crystal, symmetry, case, method, remark, result, expt.
VNBr, Cmmm, at 6 GPa, PBE, -, cell parameter a 6.306 angstrom; unit cell dimension b 9.116 angstrom; c lattice constant 3.024 angstrom; crystallographic density D_x 5.535 g/cm³; average nearest-neighbor distance 2.098 angstrom, -
SnHfO4, "Cmmm, No. 65", -, PBEsol, -, cell parameter a 6.774 angstrom; unit cell dimension b 6.825 angstrom; c lattice constant 3.195 angstrom; crystallographic density D_x 8.122 g/cm³; average nearest-neighbor distance 2.073 angstrom, -
Hf3Nb5N8, "Fmm2, No. 42", (001)-plane biaxial strain: +1.5%, PBEsol, -, cell parameter a 6.102 angstrom; unit cell dimension b 11.14 angstrom; c lattice constant 10.32 angstrom; crystallographic density D_x 10.52 g/cm³; average nearest-neighbor distance 2.205 angstrom; smallest first-neighbour distance of nitrogen 2.190 angstrom, -
K2NiF4-type Sr2ZrO4, -, under uniaxial strain of -1.6% in the [001] direction, PBEsol, -, cell parameter a 4.118 angstrom; c lattice constant 12.44 angstrom; crystallographic density D_x 5.204 g/cm³; average nearest-neighbor distance 2.142 angstrom; smallest first-neighbour distance of strontium 2.330 angstrom; longest Sr–neighbour distance in the first coordination sphere 2.330 angstrom, -
Sr2TiNbO6, "P4/mmm, No. 123", -, PBEsol, -, cell parameter a 5.593 angstrom; c lattice constant 3.971 angstrom; crystallographic density D_x 5.508 g/cm³; average nearest-neighbor distance 2.139 angstrom; smallest first-neighbour distance of titanium 1.969 angstrom; longest Ti–neighbour distance in the first coordination sphere 1.985 angstrom, -
TaNb3N4, Pmm2, +3% uniaxial strain along [010], PBE, -, cell parameter a 2.897 angstrom; unit cell dimension b 3.000 angstrom; c lattice constant 10.27 angstrom; crystallographic density D_x 9.596 g/cm³; average nearest-neighbor distance 2.244 angstrom; smallest first-neighbour distance of tantalum 2.236 angstrom, -
MnFe2Ni3, "Pmma, No. 51", under uniaxial strain of +0.75% in the [001] direction, PBE, -, cell parameter a 5.041 angstrom; unit cell dimension b 2.516 angstrom; c lattice constant 10.80 angstrom; crystallographic density D_x 8.309 g/cm³; average nearest-neighbor distance 2.512 angstrom; smallest first-neighbour distance of manganese 2.516 angstrom, -
θ-Al2Cu, "I4/mcm, No. 140", (001)-plane biaxial strain: +3%, PBEsol, -, cell parameter a 6.185 angstrom; c lattice constant 4.759 angstrom; crystallographic density D_x 4.287 g/cm³; average nearest-neighbor distance 2.538 angstrom; smallest first-neighbour distance of aluminum 2.617 angstrom; longest Al–neighbour distance in the first coordination sphere 3.297 angstrom, "unstrained Al2Cu (I4/mcm): density 4.35 g/cm³; unstrained Al2Cu (tetragonal, I4/mcm): a = 6.062, c = 4.89 Å"
SrCo3Mn4O12, "Im-3, No. 204", -, PBE+U, -, cell parameter a 7.458 angstrom, -
VBi4Al7O18, "P2, No. 3", -, PBE+U, -, cell parameter a 7.826 angstrom; unit cell dimension b 5.840 angstrom; c lattice constant 8.289 angstrom; conventional-cell β 90.10 °, -
skutterudite IrSb3, -, under uniaxial strain of -0.8% in the [111] direction, r2SCAN, -, cell parameter a 9.315 angstrom; crystallographic density D_x 9.162 g/cm³; average nearest-neighbor distance 2.631 angstrom; smallest first-neighbour distance of iridium 2.628 angstrom; longest Ir–neighbour distance in the first coordination sphere 2.636 angstrom; ⟨ε_⊥⟩ 0.214 %, "unstrained IrSb3 (skutterudite, Im-3): a = 9.248 Å (298 K), density 9.35 g/cm³ (298 K, X-ray density)"
Nb2WVO8, "C2/m, No. 12", (100)-plane biaxial strain: +1.6%, PBE, not the ground state, cell parameter a 9.526 angstrom; unit cell dimension b 5.949 angstrom; c lattice constant 4.918 angstrom; crystallographic density D_x 6.536 g/cm³; average nearest-neighbor distance 1.998 angstrom; smallest first-neighbour distance of oxygen 1.967 angstrom, -
Ba3IrMn2O9, R3m, -3% biaxial strain in the (0001) plane, PBEsol, -, cell parameter a 5.454 angstrom; c lattice constant 21.74 angstrom; crystallographic density D_x 7.630 g/cm³; average nearest-neighbor distance 2.071 angstrom; smallest first-neighbour distance of barium 2.727 angstrom; longest Ba–neighbour distance in the first coordination sphere 3.456 angstrom, -
Si5C4Ge, R3m, -, r²SCAN+rVV10, -, cell parameter a 3.041 angstrom; average nearest-neighbor distance 1.932 angstrom, -
coesite (SiO2), -, -, PBEsol, -, cell parameter a 7.182 angstrom; unit cell dimension b 12.45 angstrom; c lattice constant 7.166 angstrom; crystallographic density D_x 2.864 g/cm³; average nearest-neighbor distance 1.619 angstrom; conventional-cell β 119.6 °, "a = 7.146, b = 12.392, c = 7.178 Å (single crystal, single-crystal X-ray diffraction, on the paper's own axes), density 2270 kg/m³, or 2.27 g/cm³ (α tridymite)"
thortveitite-type In2Ge2O7, "C2/m, No. 12", under uniaxial strain of -1.5% in the [001] direction, PBEsol, -, cell parameter a 6.684 angstrom; unit cell dimension b 8.928 angstrom; c lattice constant 4.886 angstrom; crystallographic density D_x 5.670 g/cm³; average nearest-neighbor distance 1.821 angstrom; smallest first-neighbour distance of germanium 1.732 angstrom, "In2Ge2O7 (C2/m): a = 6.647, b = 8.773, c = 4.918 Å (300 K, X-ray diffraction, on the paper's own axes)"
demicheleite-(Br) (BiSBr), Pnma, -1.2% uniaxial strain along [001], PBE+D3(BJ), -, cell parameter a 8.187 angstrom; unit cell dimension b 4.069 angstrom; c lattice constant 9.601 angstrom; crystallographic density D_x 6.666 g/cm³; average nearest-neighbor distance 2.766 angstrom; smallest first-neighbour distance of bromine 3.040 angstrom, "BiSBr (Pnma): a = 8.155, b = 4.064, c = 9.86 Å (powder X-ray diffraction, on the paper's own axes); unstrained BiSBr (Pnma): density 6.83 g/cm³ (298 K, X-ray)"
Tl2Al2SSe3, "P3m1, No. 156", -, PBE+D3(BJ), -, cell parameter a 3.868 angstrom; c lattice constant 16.15 angstrom; crystallographic density D_x 5.806 g/cm³; average nearest-neighbor distance 2.555 angstrom; smallest first-neighbour distance of aluminum 2.476 angstrom; longest Al–neighbour distance in the first coordination sphere 2.643 angstrom, -
Ti2PtPdSi4, Pm, -2.4% biaxial strain in the (100) plane, PBE, -, cell parameter a 5.780 angstrom; unit cell dimension b 3.656 angstrom; c lattice constant 5.932 angstrom; crystallographic density D_x 6.750 g/cm³; average nearest-neighbor distance 2.474 angstrom; smallest first-neighbour distance of titanium 2.518 angstrom, -
Co2Si-type Ni2Ge, -, (010)-plane biaxial strain: -1.5%, PBE, -, cell parameter a 5.081 angstrom; unit cell dimension b 3.900 angstrom; c lattice constant 7.165 angstrom; crystallographic density D_x 8.890 g/cm³; average nearest-neighbor distance 2.388 angstrom; smallest first-neighbour distance of nickel 2.365 angstrom, -
GaAl2AsSb2, Imm2, -, PBEsol, -, cell parameter a 4.247 angstrom; unit cell dimension b 12.72 angstrom; c lattice constant 5.983 angstrom; crystallographic density D_x 4.545 g/cm³; average nearest-neighbor distance 2.532 angstrom; smallest first-neighbour distance of antimony 2.642 angstrom, -
Sn3Ge5, Cm, -, PBE, -, cell parameter a 16.00 angstrom; unit cell dimension b 4.302 angstrom; c lattice constant 7.449 angstrom; crystallographic density D_x 5.258 g/cm³; average nearest-neighbor distance 2.571 angstrom; conventional-cell β 117.6 °, -
hexagonal close-packed Mg, -, -, PBEsol, -, cell parameter a 3.169 angstrom; c lattice constant 5.171 angstrom; crystallographic density D_x 1.795 g/cm³; average nearest-neighbor distance 3.167 angstrom; smallest first-neighbour distance of magnesium 3.167 angstrom; longest Mg–neighbour distance in the first coordination sphere 3.169 angstrom, "a = 3.21, c = 5.21 Å (hcp, 298 K), density 1.74 g/cm³ (HCP, 298 K)"
LiMn2PbF9, C2/c, -, PBE+U, -, cell parameter a 6.802 angstrom; unit cell dimension b 13.97 angstrom; c lattice constant 7.637 angstrom; conventional-cell β 90.90 °, -